Calculated properties

Q: What does PBEsol give for SnLi2F6 (P321, no. 150)?
A: The mean atomic volume is 11.5 Å3/atom.

Q: What does PBEsol give for NbWB2 (P1) (P1 order with 55% unlike pairs) (remark: doubtful: it relaxed to a cell whose proportions differ from the given one's by over 8%)?
A: The density of states within about 0.4 eV of the Fermi energy is 0.347 states/eV per atom and the total energy with respect to the Amm2-ordered phase is 1.167 meV atom⁻¹.

Task: estimate the r2SCAN result for Ga5IrU (P4/mmm, no. 123).
Answer: mean atomic volume 18.1 Å3/atom
As measured, it has a volume of 17.96 Å³/atom (diffraction).

Task: estimate the rev-vdW-DF2+SOC result for AmOBr (P4/nmm, no. 129).
Answer: magnetic moment per atom 1.88 μ_B/atom

Task: estimate the HSEsol result for Ti3S3Se2Te (P3m1, no. 156) (fixed Mo3S3Se2Te cell).
Answer: calculated band gap 0.00 eV

Q: What does PBEsol give for Al7Ni2Co3Pt2 (P2/m, no. 10)?
A: The mean atomic volume is 12.3 Å3/atom.

Task: estimate the r2SCAN result for AuAgRb2Cl5F (Fmm2, no. 42).
Answer: directionally averaged hole effective mass (harmonic mean) 0.536 mₑ

Q: What does optB88-vdW give for Ni3Ir8 (C2/m, no. 12) (uniaxial [001] strain of -0.75%)?
A: The density of states within about 0.4 eV of the Fermi energy is 1.203 states/eV per atom.

Q: What does DD-RSH-CAM give for monoclinic TaInO4 ((010)-plane biaxial strain: +2%)?
A: The calculated band gap is 6.07 eV.

Task: estimate the GFN1-xTB (tight binding) result for SnGe7 (P-4m2, no. 115).
Answer: mean atomic volume 25.2 Å3/atom

Task: estimate the PBEsol result for epsilon-NbN.
Answer: density of states within about 0.2 eV of the Fermi energy 0.627 states/eV per atom

Task: estimate the r2SCAN result for CuMnBa4Si6 (Fmm2, no. 42) (remark: not the ground state).
Answer: density of states within about 0.4 eV of the Fermi energy 0.423 states/eV per atom, degree of spin polarisation around E_F -24.37 %, arithmetic mean of the Voigt and Reuss shear moduli 40.63 GPa, E_Hill 97.67 GPa, largest atomic spin magnetic moment 4.047 μ_B and Poisson's ratio (Hill) 0.202

Q: What does BEEF-vdW give for CO2-III (at 2 GPa)?
A: The mean atomic volume is 14.0 Å3/atom.
Measurements on CO2 (Pa-3) at ambient pressure find a volume of 14.82 Å³/atom (150 K, diffraction).

Q: What does r²SCAN+D3(BJ) give for HfS2 (P-3m1) (on the lattice of HfSe2)?
A: The directionally averaged hole effective mass (harmonic mean) is 0.985 mₑ.

Task: estimate the r²SCAN-L result for InNaAsH (P6_3mc, no. 186) (remark: doubtful: it includes the strain energy of another functional's geometry).
Answer: formation energy per atom -0.35 eV atom⁻¹

Q: What does PBEsol+SOC give for Ta3MoCo2Cu2 (P4mm)?
A: The magnetic moment per atom is 0.20 μ_B/atom.

Task: estimate the PBEsol result for Zn4Au5Hf (P4/mmm, no. 123) (+2% biaxial strain in (001), no Poisson relaxation).
Answer: density of states within about 0.2 eV of the Fermi energy 0.399 states/eV per atom and direction-averaged in-plane stress σ_ip (positive for tension) 5.233 GPa

Task: estimate the PBEsol+SOC result for CsCl-type MnNi (uniaxial [001] strain of -1%).
Answer: density of states within about 0.2 eV of the Fermi energy 0.758 states/eV per atom, largest atomic spin magnetic moment 3.418 μ_B and largest orbital moment magnitude on any atom 0.046 μ_B

Q: What does LDA give for InAu2Zr3 (P4/mmm, no. 123) (uniaxial [001] strain of +2%)?
A: The mean atomic volume is 19.2 Å3/atom.

Q: What does r2SCAN give for Nb2Ti2CN (P3m1, no. 156)?
A: The density of states within about 0.2 eV of the Fermi energy is 0.652 states/eV per atom.

Q: What does MACE-MPA-0 (machine-learned potential) give for Al5CuAgPt (P3m1, no. 156)?
A: The elastic tensor component C11 is 141.2 GPa, the elastic tensor component C12 is 100.8 GPa, the elastic tensor component C13 is 62.64 GPa, the elastic tensor component C33 is 124.1 GPa and the elastic tensor component C44 is 12.29 GPa.

Q: What does PBE0-1/3 give for Ag5LaS4 (C2/m, no. 12)?
A: The calculated minimum direct band gap is 2.442 eV.

Task: estimate the PBEsol result for Y2SiGe (Amm2).
Answer: shear sound speed (polycrystalline) 3.459 km s⁻¹ and Debye characteristic temperature from elastic data 409.5 K

Task: estimate the r2SCAN result for AgCoTi (I4mm, no. 107) (at 7.5 GPa).
Answer: density of states within about 0.2 eV of the Fermi energy 0.524 states/eV per atom and Fermi velocity averaged over the Fermi surface 2.624 10⁵ m/s